Calculated properties

formula; symmetry; functional; remark; result; experimental value
tantalum niobium phosphide (Ta2NbP3); #46; WC; doubtful; N(E) within ~0.4 eV of EF 0.371 states/eV per atom; -
Bi-Pd compound Bi2Pd; #139; optB88-vdW; -; volume per atom 25.3 Å³ per atom; volume 24.46 Å³/atom (diffraction)